PBEsol+SOC gives Bi2 Co1 Ni1 Zr2 (P-4m2) a density of states within about 0.2 eV of the Fermi energy of 0.511 states/eV per atom.
LDA+U predicts that ordered CuGa0.5Al0.5OSe (C2) has a density of states within about 0.2 eV of the Fermi energy of 0.024 states/eV per atom.
MGGAC predicts that Au3 Bi1 Co2 In2 (Pmm2) has a density of states within about 0.2 eV of the Fermi energy of 0.357 states/eV per atom, a spin polarization P close to the Fermi level of -14.48 % and a largest single-site spin moment (m_max) of 1.724 μB.
HSE gives Co1 Cu1 S2 Y4 (Amm2) a density of states within about 0.2 eV of the Fermi energy of 0.400 states/eV per atom.
HSE gives Y3RhAgPdGa3 (P-6) (+1.5% uniaxial strain along [11-20], other dimensions held) a density of states within about 0.2 eV of the Fermi energy of 0.638 states/eV per atom, a strain energy of 1.697 meV/atom and a uniaxial stress (+ tensile, − compressive) of 1.837 GPa.
LDA gives Ag3 Pt2 (I4/mmm) (on the lattice of Pt2Pd3) a density of states within about 0.2 eV of the Fermi energy of 0.452 states/eV per atom.
HSE predicts that Bi1 Sc1 Zn1 (P4/nmm) has a density of states within about 0.2 eV of the Fermi energy of 0.252 states/eV per atom.
HSE gives Y2Al3Si2 (C2/m) (-2.4% biaxial strain in the (100) plane) a density of states within about 0.2 eV of the Fermi energy of 0.252 states/eV per atom.
PBEsol+U+SOC predicts that europium (P63/mmc) has a density of states within about 0.2 eV of the Fermi energy of 1.322 states/eV per atom, a largest single-site spin moment (m_max) of 6.841 μB and a magnitude of the largest atomic orbital magnetic moment of 0.033 μB. In the lab, Eu (phase not stated) shows an ordered moment of 5.9 μB (for Eu, 4.2 K, neutron diffraction).
GGA-PBEsol gives Al1 Pd7 (I4/mmm) a density of states within about 0.2 eV of the Fermi energy of 1.109 states/eV per atom.
GGA-PBEsol gives Au3 Li7 (C2/m) a density of states within about 0.2 eV of the Fermi energy of 0.326 states/eV per atom.
WC predicts that Fe3 Pt1 (P4/mmm) has a density of states within about 0.2 eV of the Fermi energy of 0.961 states/eV per atom, a spin polarization P close to the Fermi level of -58.15 % and a largest single-site spin moment (m_max) of 2.795 μB. In experiments on Fe3 Pt1 (Pm-3m), the ordered moment is 2.7 μB (for Fe).
r²SCAN predicts that C3 Ge2 Sn3 (Pm) (+1.5% uniaxial strain along [100], other dimensions held) has a density of states within about 0.2 eV of the Fermi energy of 0.048 states/eV per atom, a strain energy of 1.999 meV/atom and a uniaxial stress (+ tensile, − compressive) of 2.500 GPa.
GAM gives C5 Cr1 Si3 W1 (P3m1) a density of states within about 0.2 eV of the Fermi energy of 0.248 states/eV per atom, a spin polarization P close to the Fermi level of -0.20 % and a largest single-site spin moment (m_max) of 2.356 μB.
GGA-PBEsol predicts that Cu1 P2 Si1 (I-42d) has a density of states within about 0.2 eV of the Fermi energy of 0.529 states/eV per atom, a C11 of 104.9 GPa, a C12 of 114.7 GPa, a C13 of 88.35 GPa, a C33 of 138.7 GPa and a C44 of 24.36 GPa.
HSE predicts that Co1 Ni2 Pt1 Si4 (I4mm) (+2.4% biaxial strain in the (001) plane, other dimensions held) has a density of states within about 0.2 eV of the Fermi energy of 0.199 states/eV per atom, a strain energy of 17.54 meV/atom and a mean in-plane normal stress in the tension-positive convention of 9.443 GPa.
LDA predicts that tantalum diselenide (Fmm2) (+1% biaxial strain in the (010) plane) has a density of states within about 0.2 eV of the Fermi energy of 0.845 states/eV per atom and a mean carrier speed at the Fermi energy of 2.586 10⁵ m/s.
LDA gives As1 Cr1 O1 Si1 (Pmma) a density of states within about 0.2 eV of the Fermi energy of 0.446 states/eV per atom, a spin polarization P close to the Fermi level of 24.61 % and a largest single-site spin moment (m_max) of 2.378 μB.
HSE gives PtCuGaMg (F-43m) a density of states within about 0.2 eV of the Fermi energy of 0.247 states/eV per atom, a mean carrier speed at the Fermi energy of 12.85 10⁵ m/s, a Voigt–Reuss–Hill shear modulus of 35.18 GPa, a Young's modulus (Voigt–Reuss–Hill average) of 96.62 GPa, a C11 of 141.3 GPa and a C12 of 119.6 GPa.
r²SCAN gives B4 Fe2 Mo1 (Immm) (+2% biaxial strain in the (001) plane) a density of states within about 0.2 eV of the Fermi energy of 0.444 states/eV per atom, a spin polarization P close to the Fermi level of -20.81 %, a largest single-site spin moment (m_max) of 1.576 μB, a strain energy of 11.41 meV/atom and a mean in-plane normal stress in the tension-positive convention of 10.92 GPa.
LDA predicts that Ba1 Cu2 Pt3 (P6/mmm) has a density of states within about 0.2 eV of the Fermi energy of 0.502 states/eV per atom.
mBEEF predicts that Al1 Hg7 (Fm-3m) (on the lattice of Au7Al) (remark: doubtful) has a density of states within about 0.2 eV of the Fermi energy of 0.247 states/eV per atom.
LDA gives AuLi2 (Immm) a density of states within about 0.2 eV of the Fermi energy of 0.280 states/eV per atom and a mean carrier speed at the Fermi energy of 7.864 10⁵ m/s.
optB86b-vdW predicts that Sb1 Sc1 Sr1 (I4/mmm) has a density of states within about 0.2 eV of the Fermi energy of 1.272 states/eV per atom.
MS1 predicts that Cu1 P4 Pd3 Sr2 (P-4m2) (+1.5% biaxial strain in the (001) plane) (remark: doubtful) has a density of states within about 0.2 eV of the Fermi energy of 0.389 states/eV per atom.
GGA-PBEsol gives Hf4PtPd (P4/mmm) (-0.75% biaxial strain in the (001) plane) a density of states within about 0.2 eV of the Fermi energy of 0.542 states/eV per atom, a strain energy of 1.288 meV/atom and a mean in-plane normal stress in the tension-positive convention of -1.356 GPa.
GGA-PBEsol predicts that β-Cr2N (P-31m) has a density of states within about 0.2 eV of the Fermi energy of 1.013 states/eV per atom, a Voigt–Reuss–Hill shear modulus of 157.2 GPa, a Young's modulus (Voigt–Reuss–Hill average) of 404.4 GPa, a C11 of 521.3 GPa, a C12 of 172.8 GPa and a C13 of 251.7 GPa. Experiment gives it a Young's modulus of 313.8 GPa (hexagonal).
GGA-PBEsol predicts that Ag5 Pd4 (Immm) has a density of states within about 0.2 eV of the Fermi energy of 0.458 states/eV per atom.
GGA-PBEsol gives Cu2 Ta1 W3 (Cmmm) a density of states within about 0.2 eV of the Fermi energy of 0.660 states/eV per atom.
GGA-PBEsol gives orthorhombic chromium monoboride (+4.5% shear strain between [001] and [100]) a density of states within about 0.2 eV of the Fermi energy of 0.662 states/eV per atom, a mean carrier speed at the Fermi energy of 3.409 10⁵ m/s, a strain energy of 15.35 meV/atom and a shear stress σ_s of 13.42 GPa.
HSE predicts that Al1 Ni2 Ta1 (P4/mmm) has a density of states within about 0.2 eV of the Fermi energy of 0.482 states/eV per atom, a mean carrier speed at the Fermi energy of 5.936 10⁵ m/s, a Voigt–Reuss–Hill shear modulus of 76.14 GPa, a Young's modulus (Voigt–Reuss–Hill average) of 202.4 GPa, a C11 of 246.3 GPa and a C12 of 187.9 GPa.
v2-sregTM gives CaRuC (P4/nmm) (at 6 GPa) a density of states within about 0.2 eV of the Fermi energy of 0.522 states/eV per atom.